formula & space group & system & method & remark & result & observed \\
\hline
TlInSe & C2/m & - & DFT-r2SCAN & - & a-axis lattice constant 13.20 Å; lattice constant b 4.244 Å; lattice parameter c 7.809 Å; ρ_calc 7.235 g cm⁻³; mean distance to the closest neighbouring atom 2.890 Å; lattice parameter β (conventional cell) 123.3 ° & - \\
C12H6S6 & C2/c, No. 15 & - & r2SCAN+D3(BJ) & doubtful & a-axis lattice constant 24.07 Å & - \\
SrPbHf2O6 & P4/mmm, No. 123 & - & DFT-r2SCAN & - & a-axis lattice constant 4.111 Å; lattice parameter c 8.226 Å; ρ_calc 8.931 g cm⁻³; mean distance to the closest neighbouring atom 2.222 Å & - \\
La2Ir3AlSi4 & P-4m2, No. 115 & at 1.5 GPa & DFT-r2SCAN & - & a-axis lattice constant 4.184 Å; lattice parameter c 10.18 Å; ρ_calc 9.257 g cm⁻³; mean distance to the closest neighbouring atom 2.599 Å; mean distance between the aluminum site and the 4 closest atoms 2.538 Å & - \\
AcCuF6 & R-3m, No. 166 & - & DFT-HSE06 & not the ground state & a-axis lattice constant 7.161 Å; lattice parameter c 6.885 Å; ρ_calc 6.591 g cm⁻³; mean distance to the closest neighbouring atom 1.978 Å & - \\
TaW3C2N2 & Cm, No. 8 & -0.8% uniaxial strain along [001] & DFT-r2SCAN & - & a-axis lattice constant 7.615 Å; lattice constant b 2.923 Å; lattice parameter c 7.555 Å; ρ_calc 15.60 g cm⁻³; mean distance to the closest neighbouring atom 2.185 Å; distance from carbon to the closest atom in its first coordination shell 2.174 Å & - \\
Ag2ClI & P3m1, No. 156 & +0.5% uniaxial strain along [11-20] & DFT-PBEsol & - & a-axis lattice constant 4.384 Å; lattice parameter c 7.049 Å; ρ_calc 5.331 g cm⁻³; mean distance to the closest neighbouring atom 2.617 Å; distance from silver to the closest atom in its first coordination shell 2.550 Å; maximum first-shell Ag–neighbour separation r_max 2.779 Å & - \\
W4Se5S3 & Cm, No. 8 & - & r2SCAN+D3(BJ) & - & a-axis lattice constant 26.32 Å; lattice constant b 3.250 Å; lattice parameter c 5.619 Å; ρ_calc 8.656 g cm⁻³; mean distance to the closest neighbouring atom 2.455 Å; lattice parameter β (conventional cell) 101.7 ° & - \\
V2Ta3Nb2C7 & R3m, No. 160 & +1.6% uniaxial strain along [0001] & DFT-r2SCAN & - & a-axis lattice constant 3.105 Å; lattice parameter c 53.71 Å; ρ_calc 10.16 g cm⁻³; mean distance to the closest neighbouring atom 2.186 Å; distance from vanadium to the closest atom in its first coordination shell 2.128 Å; maximum first-shell V–neighbour separation r_max 2.167 Å & - \\
trirutile MgTa2O6 & - & - & DFT-HSE06 & - & a-axis lattice constant 4.723 Å; lattice parameter c 9.185 Å; ρ_calc 7.816 g cm⁻³; mean distance to the closest neighbouring atom 1.987 Å; distance from oxygen to the closest atom in its first coordination shell 1.969 Å; maximum first-shell O–neighbour separation r_max 2.109 Å & a = 4.713, c = 9.187 Å (trirutile) \\
K2CdSiTe4 & Fmm2 & +2.25% biaxial strain in the (010) plane & DFT-HSE06 & - & a-axis lattice constant 12.51 Å; lattice constant b 12.19 Å; lattice parameter c 22.00 Å; ρ_calc 4.331 g cm⁻³; mean distance to the closest neighbouring atom 2.869 Å; distance from potassium to the closest atom in its first coordination shell 3.565 Å & - \\
Cu2MnGeS4 & I-42m, No. 121 & -1% biaxial strain in the (001) plane & DFT-r2SCAN & - & a-axis lattice constant 5.335 Å; lattice parameter c 10.59 Å; ρ_calc 4.219 g cm⁻³; mean distance to the closest neighbouring atom 2.276 Å; distance from copper to the closest atom in its first coordination shell 2.285 Å; maximum first-shell Cu–neighbour separation r_max 2.285 Å & unstrained Cu2MnGeS4 (orthorhombic, Pmn21): density = 4.087 g/cm³ (X-ray density) \\
In4TeSeS2 & P1, No. 1 & Cm order with 30% unlike pairs & HSE06+D3 & - & a-axis lattice constant 4.027 Å; lattice constant b 6.961 Å; lattice parameter c 8.924 Å; ρ_calc 5.017 g cm⁻³; mean distance to the closest neighbouring atom 2.608 Å & - \\
RuCo4NiGa2 & R-3m, No. 166 & - & DFT-r2SCAN & - & a-axis lattice constant 4.064 Å; lattice parameter c 19.88 Å; ρ_calc 9.372 g cm⁻³; mean distance to the closest neighbouring atom 2.447 Å & - \\
Ag3AuCd2O8 & P-1, No. 2 & - & DFT-r2SCAN & - & a-axis lattice constant 5.900 Å; lattice constant b 5.903 Å; lattice parameter c 6.510 Å; ρ_calc 8.277 g cm⁻³; mean distance to the closest neighbouring atom 2.056 Å; distance from silver to the closest atom in its first coordination shell 2.000 Å & - \\
Ag2InSbSe4 & I-4m2, No. 119 & +0.5% biaxial strain in the (001) plane & DFT-r2SCAN & - & a-axis lattice constant 5.683 Å; lattice parameter c 11.50 Å; ρ_calc 6.869 g cm⁻³; mean distance to the closest neighbouring atom 2.819 Å; distance from silver to the closest atom in its first coordination shell 2.842 Å; maximum first-shell Ag–neighbour separation r_max 2.968 Å & - \\
HfMoW2Si4 & Pmmm, No. 47 & - & DFT-r2SCAN & - & a-axis lattice constant 3.342 Å; lattice constant b 4.601 Å; lattice parameter c 7.792 Å; ρ_calc 10.46 g cm⁻³; mean distance to the closest neighbouring atom 2.544 Å & - \\
FeIr2 & P-3m1, No. 164 & spins parallel & DFT-PBEsol & - & a-axis lattice constant 2.675 Å; lattice parameter c 6.398 Å; ρ_calc 18.45 g cm⁻³; mean distance to the closest neighbouring atom 2.570 Å & - \\
NbSi2O6 & P-31m, No. 162 & - & DFT-r2SCAN & - & a-axis lattice constant 4.630 Å; lattice parameter c 4.433 Å; ρ_calc 4.944 g cm⁻³; mean distance to the closest neighbouring atom 1.811 Å; distance from niobium to the closest atom in its first coordination shell 2.073 Å; maximum first-shell Nb–neighbour separation r_max 2.073 Å & - \\
HfZrNi8As4 & Cmmm, No. 65 & -2% biaxial strain in the (100) plane & DFT-r2SCAN & - & a-axis lattice constant 10.13 Å; lattice constant b 9.734 Å; lattice parameter c 3.648 Å; ρ_calc 9.595 g cm⁻³; mean distance to the closest neighbouring atom 2.370 Å; distance from nickel to the closest atom in its first coordination shell 2.288 Å & - \\
K2LiGaF6 & Fm-3m & at 10 GPa & DFT-HSE06 & - & a-axis lattice constant 7.650 Å; ρ_calc 3.988 g cm⁻³; mean distance to the closest neighbouring atom 2.049 Å; distance from lithium to the closest atom in its first coordination shell 1.949 Å; maximum first-shell Li–neighbour separation r_max 1.949 Å; ΔV/V0 -12.74 % & K2LiGaF6 (Fm-3m) at ambient pressure: a = 7.97 Å (powder X-ray diffraction) \\
In2S2Te & R3m, No. 160 & -2.25% uniaxial strain along [0001] & r2SCAN+D3(BJ) & - & a-axis lattice constant 3.928 Å; lattice parameter c 27.85 Å; ρ_calc 5.638 g cm⁻³; mean distance to the closest neighbouring atom 2.712 Å; distance from tellurium to the closest atom in its first coordination shell 2.816 Å; maximum first-shell Te–neighbour separation r_max 2.816 Å & - \\
VNbO4 & Cmm2 & spins parallel & DFT-PBEsol & - & a-axis lattice constant 6.568 Å; lattice constant b 6.658 Å; lattice parameter c 2.957 Å; ρ_calc 5.339 g cm⁻³; mean distance to the closest neighbouring atom 1.954 Å & - \\
C9H5N & P-1, No. 2 & -0.75% biaxial strain in the (001) plane & r2SCAN+D3(BJ) & - & a-axis lattice constant 3.729 Å; lattice constant b 8.729 Å; lattice parameter c 10.21 Å; ρ_calc 1.311 g cm⁻³; mean distance to the closest neighbouring atom 1.147 Å; distance from hydrogen to the closest atom in its first coordination shell 1.081 Å & - \\
Ni8Al2P & Immm & +2.4% uniaxial strain along [100] & DFT-r2SCAN & - & a-axis lattice constant 4.096 Å; lattice constant b 5.057 Å; lattice parameter c 12.04 Å; ρ_calc 7.384 g cm⁻³; mean distance to the closest neighbouring atom 2.297 Å; distance from phosphorus to the closest atom in its first coordination shell 2.116 Å & - \\
SrMg5P4 & P-3m1, No. 164 & - & DFT-r2SCAN & - & a-axis lattice constant 4.216 Å; lattice parameter c 13.79 Å; ρ_calc 2.606 g cm⁻³; mean distance to the closest neighbouring atom 2.641 Å & - \\
Rb2CaMgSb2 & P-4m2, No. 115 & - & DFT-HSE06 & - & a-axis lattice constant 5.117 Å; lattice parameter c 8.602 Å; ρ_calc 3.531 g cm⁻³; mean distance to the closest neighbouring atom 3.324 Å & - \\
A15 Mo3Ge & - & - & DFT-PBEsol & - & a-axis lattice constant 4.906 Å; ρ_calc 10.14 g cm⁻³; mean distance to the closest neighbouring atom 2.525 Å & a = 4.933 Å (polycrystal), density = 9.7 g/cm³ (cubic) \\
TiRu6Si5 & Cmmm & +1% uniaxial strain along [010] & DFT-r2SCAN & - & a-axis lattice constant 4.126 Å; lattice constant b 12.59 Å; lattice parameter c 5.859 Å; ρ_calc 8.670 g cm⁻³; mean distance to the closest neighbouring atom 2.521 Å; distance from ruthenium to the closest atom in its first coordination shell 2.502 Å & - \\
SnGeSe2 & C2/m & +1% uniaxial strain along [0001] & DFT-r2SCAN & - & a-axis lattice constant 7.090 Å; lattice constant b 4.096 Å; lattice parameter c 7.209 Å; ρ_calc 5.864 g cm⁻³; mean distance to the closest neighbouring atom 2.879 Å; distance from tin to the closest atom in its first coordination shell 2.983 Å & - \\
B5AlN4P2 & R3 & - & DFT-HSE06 & - & a-axis lattice constant 4.933 Å; lattice parameter c 15.11 Å; ρ_calc 3.114 g cm⁻³; mean distance to the closest neighbouring atom 1.621 Å; distance from boron to the closest atom in its first coordination shell 1.471 Å; maximum first-shell B–neighbour separation r_max 1.697 Å & - \\
HfN & P-62m, No. 189 & - & DFT-r2SCAN & - & a-axis lattice constant 5.379 Å; lattice parameter c 3.025 Å; ρ_calc 12.65 g cm⁻³; mean distance to the closest neighbouring atom 2.194 Å; distance from hafnium to the closest atom in its first coordination shell 2.177 Å; maximum first-shell Hf–neighbour separation r_max 2.227 Å & HfN (NaCl type, Fm-3m): density = 13.6 g/cm³ \\